LaAgSi (space group I41md, No. 109) was studied in r²SCAN+rVV10, where its ΔEf equals -0.6 eV atom⁻¹.
Within r²SCAN+rVV10, the (001) surface plane of LaCoGe (space group P4/nmm, No. 129) is found to have an electron work function of 2.2 eV.
Within r²SCAN, MgW2S7 (space group C2, No. 5) is found to have an electronic dielectric permittivity εel (r2SCAN meta-GGA) of 4.85.
TmNi4B (space group P6/mmm, No. 191) was studied in r²SCAN, where its atomic volume equals 12 Å³/atom. As measured, TmNi4B (P6/mmm) has a volume of 12.28 Å³/atom (diffraction).
Within r²SCAN, Mg3Pd2Pt (space group Cmmm) is found to have a magnetization M of 0.0 μB/atom.
Pd6Tl2B (space group P4/mmm, No. 123) (without spin polarization) was studied in r²SCAN, where its atomic volume equals 16 Å³/atom.
Rb3Sr2Al10Ge2 (space group I4/mmm, No. 139) was studied in r²SCAN+rVV10, where its magnetization M equals 0.0 μB/atom.
The H interstitial in LaThAl4 (space group P6/mmm, No. 191) was studied in r²SCAN, where its binding energy of a single interstitial H atom equals 0.56 eV, its relaxation volume Ω_rel of an interstitial hydrogen atom equals -1.4 Å3 and its ΔM_tot of the cell on adding one H atom equals 0.00 μ_B.
PaN2 (space group Fm-3m, No. 225) was studied in r²SCAN+rVV10 (remark: the magnetic order is undecided), where its largest site-resolved magnetic moment equals 0.29 μ_B, its magnetic polarization J equals 0.18 T, its absolute spin polarisation at the Fermi level equals 9 % and its min(E_non-FM) − EFM equals 3 meV per magnetic atom.
Within r²SCAN, wurtzite boron monoarsenide (space group P63mc, No. 186) is found to have an atomic volume of 14 Å³/atom. Experiment gives BAs (F-43m) a volume of 13.63 Å³/atom (diffraction).
Within r²SCAN, Si: silicon with 1 F, 3 Si and 1 H added, in charge state +2, structure 49d520 is found to have an energy relative to the initial configuration of -0.79 eV.
Within r²SCAN+rVV10 with independent particles and HSE06's gap, Ca3Al2Si3O12 (space group Ia-3d, No. 230) (gap: HSE06, wavelength: 589, thickness: 500) is found to have a polarization anisotropy of the absorption onset of 0.00 eV, an optical absorption coefficient α at 589 nm of 0.00 per μm, an independent-particle electronic dielectric constant of 2.93 and an Abbe number Vd of 80.4.